[r²SCAN+rVV10] InHg2AgY4 (R-3m), (11-20) face, 5.2 Å thick layer: work function = 3.60 eV
[DFT-PBEsol] MnP-type CrP, (100) face, 5.3 Å thick layer (remark: doubtful): work function = 5.06 eV
[DFT-PBE] NiPdSi2 (Pmc21), (010) face, 17.8 Å thick layer: work function = 4.30 eV
[DFT-r2SCAN] Ni2ScLuSb2 (R3m), (11-20) face, 6.5 Å thick layer: work function = 3.88 eV
[PBE+D3(BJ)] Mg2Li (P63/mmc), (0001) face, 22.7 Å thick layer: work function = 3.88 eV
[DFT (LDA)] WSeTe, substitutional chlorine on the tellurium site in a sheet, 1/12 substitution (remark: doubtful): work function = 3.53 eV
[RPBE] Ti2GeSi3 (C2), (100) face, 8.4 Å thick layer: work function = 3.90 eV
[DFT-PBEsol] galena (PbS), (110) face, 14.6 Å thick layer (remark: doubtful): work function = 4.29 eV [observed: PbS (Fm-3m): work function 4.8 eV]
[r²SCAN+rVV10] marcasite-type CuSe2, (100) face, 12.5 Å thick layer: work function = 5.20 eV
[DFT (LDA)] ε-Ti2N (P42/mnm), (100) face, 7.4 Å thick layer: work function = 2.67 eV
[DFT-r2SCAN] Mn3Sn (P63/mmc), (0001) surface, 6.4 Å film (remark: doubtful): work function = 4.33 eV
[DFT (LDA)] MoWN (R3m), (11-20) face, 5.7 Å thick layer: work function = 4.46 eV
[DFT-PBE] rock-salt TaC (Fm-3m), (110) surface, 4.8 Å film: work function = 4.22 eV [observed: TaC (Fm-3m): work function 4.38 eV]
[AM05] PtTe2 (P-3m1), (10-10) face, 10.5 Å thick layer: work function = 4.75 eV [observed: PtTe2 (1T, P-3m1): work function 4.65 eV (single crystal, (001) face, ultraviolet photoelectron spectroscopy)]
[rev-vdW-DF2] ZnIr2Si2 (P-3m1), (0001) face, 11.0 Å thick layer: work function = 5.24 eV
[MS2] AlB2-type VB2 (P6/mmm), (11-20) face, 9.0 Å thick layer: work function = 5.15 eV [observed: VB2 (P6/mmm): work function 3.95 eV (Richardson work function, thermionic emission)]
[DFT-PBE] Ni (Fm-3m), (111) surface, 6.1 Å film: work function = 5.01 eV [observed: work function 5.2 eV ((111) face)]
[DFT-PBEsol] Zr, (111) surface slab, thickness ~10 Å, Ta replacing the outermost Zr atoms: work function = 4.62 eV
[DFT-r2SCAN] CrNbP (Pnma), (001) face, 3.7 Å thick layer: work function = 4.05 eV
[rev-vdW-DF2] ZrHfCN (R3m), (11-20) face, 9.7 Å thick layer: work function = 3.51 eV
[DFT-PBEsol] In3Ni2 (P-3m1), (0001) face, 5.3 Å thick layer: work function = 4.34 eV
[DFT-PBEsol] MnO2, (100) surface slab, thickness ~9 Å, S replacing the outermost O atoms: work function = 5.82 eV
[DFT-PBEsol] L10 GaTi (P4/mmm), (110) face, 9.8 Å thick layer: work function = 4.08 eV
[DFT-PBEsol] Mg2Ge, (111) surface slab, thickness ~11 Å, Sn replacing the outermost Mg atoms: work function = 3.96 eV